{"formula": "TiPtCuAl₃", "sg": "Amm2", "xc": "r2SCAN", "V/N [A^3/atom]": 14}
{"formula": "WMoB4", "sg": "R-3m", "case": "+1.5% biaxial strain in the (10-10) plane", "xc": "PBEsol", "V/N [A^3/atom]": 9}
{"formula": "zirconium triselenide", "sg": "P2₁/m", "case": "+2% [010] uniaxial strain", "measured": "unstrained ZrSe3 (P21/m): volume 23.74 Å³/atom (diffraction)", "xc": "GFN1-xTB (tight binding)", "V/N [A^3/atom]": 22}
{"formula": "α-gallia", "sg": "R3̄c", "measured": "Ga2O3 (C2/m): volume 10.44 Å³/atom (273 K, diffraction)", "xc": "PBEsol", "V/N [A^3/atom]": 10}
{"formula": "LaAsP₂", "sg": "C2/m", "case": "under biaxial strain of -3% in the (010) plane", "xc": "PET-OMat-S (machine-learned potential)", "V/N [A^3/atom]": 21}
{"formula": "TaNbV", "sg": "Imma", "case": "under biaxial strain of -0.75% in the (001) plane", "xc": "PET-OMat-S (machine-learned potential)", "V/N [A^3/atom]": 17}
{"formula": "cuprite (dicopper oxide)", "case": "+3% [111] uniaxial strain", "measured": "unstrained Cu2O (Pn-3m): volume 12.97 Å³/atom (diffraction)", "xc": "PBEsol", "V/N [A^3/atom]": 13}
{"formula": "Cr₂ZrCN₂", "sg": "I4mm", "xc": "PET-OMat-S (machine-learned potential)", "V/N [A^3/atom]": 10}
{"formula": "Y₁₀MnCd₃", "sg": "P6₃/mmc", "xc": "PBE", "V/N [A^3/atom]": 28}
{"formula": "GaB₅N₃P₃", "sg": "P3m1", "xc": "r²SCAN+D3(BJ)", "V/N [A^3/atom]": 10}
{"formula": "CsKF₂", "sg": "P4/mmm", "xc": "PBE", "V/N [A^3/atom]": 25}
{"formula": "B1 calcium selenide", "xc": "PET-MAD-S 1.6+D3(BJ) (machine-learned potential)", "V/N [A^3/atom]": 26}
{"formula": "Li₂TaSbO₆", "sg": "R3", "xc": "PBEsol", "V/N [A^3/atom]": 10}
{"formula": "Au₂In₃Sb", "sg": "R3m", "case": "under biaxial strain of +2% in the (0001) plane", "xc": "PBE", "V/N [A^3/atom]": 26}
{"formula": "Ba₂ZrSnO₆", "sg": "P4/mmm", "case": "under biaxial strain of +1.2% in the (001) plane", "xc": "LDA", "V/N [A^3/atom]": 14}
{"formula": "SiGe₂", "sg": "P6̄m2", "xc": "PBE", "V/N [A^3/atom]": 23}